Calculated properties

| Formula | Space group | Theory | V/N [Å³ per atom] | measured |
|---|---|---|---|---|
| RbKAuAs | P2₁/m, monoclinic | rev-vdW-DF2 | 31.1 | - |
| TiO2(B) | C2/m | DFT (r2SCAN) | 12.0 | TiO2 (P42/mnm): volume 10.41 Å³/atom (diffraction) |
| VMoSi₄ | C2/m, monoclinic | hybrid DFT (HSE06) | 12.9 | - |
| ScHfZnSn | P4mm, tetragonal | DFT (r2SCAN) | 20.0 | - |